- CuAl2-type diiron boride: MS2 magnetic moment per atom 1.4 μB per atom; vs expt.: saturation moment per atom = 1.27 μB (extrapolated to 0 K)
- manganese(II) bromide (MnBr2) (P-3m1): revPBE (remark: it relaxed far from the starting structure; in its own antiferromagnetic order) magnetic moment per atom 0.0 μB per atom
- MnWO4 (P2/c): r²SCAN+D3 (remark: D3 may have made this false; in its own antiferromagnetic order) magnetic moment per atom 0.0 μB per atom
- fluorite-type lanthanum dihydride: LDA magnetic moment per atom 0.0 μB per atom
- iron orthogermanate (Fe2GeO4) (Fd-3m): GGA-PBE (remark: in its own antiferromagnetic order) magnetic moment per atom 0.0 μB per atom
- Cr2 O8 Sr3 (R-3m): PBE0 magnetic moment per atom 0.2 μB per atom; vs expt.: Cr2 O8 Sr3 (monoclinic, orbitally ordered, C2/c): saturation moment per atom = 0.1515 μB (single crystal, in a saturating field, 1.5 K, pulsed high-field magnetisation)
- Ge3 Mo5 (P6_3/mcm): r²SCAN magnetic moment per atom 0.1 μB per atom
- marcasite-type FeSe2 (Pnnm): optB86b-vdW magnetic moment per atom 0.0 μB per atom
- MgCu2-type ZrFe2: r²SCAN0 magnetic moment per atom 1.3 μB per atom; vs expt.: saturation moment per atom = 1.04 μB (cubic Laves, polycrystal, 4.2 K, saturation magnetization)
- Fe2Mo3O8 (P63mc): optB88-vdW (remark: in its own antiferromagnetic order) magnetic moment per atom 0.0 μB per atom
- chromium germanium carbide MAX phase (P6_3/mmc): HSEsol (remark: in its own antiferromagnetic order) magnetic moment per atom 0.0 μB per atom
- nickel tantalate (NiTa2O6) (P4_2/mnm): r²SCAN (remark: in its own antiferromagnetic order) magnetic moment per atom 0.0 μB per atom
- Magnéli phase V5O9: HSEsol magnetic moment per atom 0.5 μB per atom
- θ-Fe4Al13 (C2/m): GGA-PBEsol magnetic moment per atom 0.0 μB per atom
- tetragonal titanium beryllide: vdW-DF3-opt2 magnetic moment per atom 0.0 μB per atom
- 9R-barium ruthenate: optB88-vdW (remark: in its own antiferromagnetic order) magnetic moment per atom 0.0 μB per atom; vs expt.: BaRuO3 (3C cubic perovskite, Pm-3m): saturation moment per atom = 0.16 μB
- iron disilicide (FeSi2) (Cmce): LAK magnetic moment per atom 0.0 μB per atom
- Au1 Eu1 Sb1 (P6_3/mmc): r²SCANh magnetic moment per atom 2.3 μB per atom; vs expt.: saturation moment per atom = 2.273 μB (single crystal, in a saturating field, in the basal plane, Isothermal magnetization at 2 K)
- B2 ZrRu (Pm-3m): r²SCANh magnetic moment per atom 0.0 μB per atom
- Ce1 Ru2 Si2 (I4/mmm): vdW-DF-cx magnetic moment per atom 0.0 μB per atom
- CsOs2O6 (Fd-3m): BLYP magnetic moment per atom 0.0 μB per atom
- CdCl2-type NiI2 (R-3m): BLYP (remark: it relaxed far from the starting structure) magnetic moment per atom 0.7 μB per atom
- CsMnBr3 (P63/mmc): optB88-vdW (remark: in its own antiferromagnetic order) magnetic moment per atom 0.0 μB per atom
- C40 tantalum disilicide (P6_422): revPBE+D3 magnetic moment per atom 0.0 μB per atom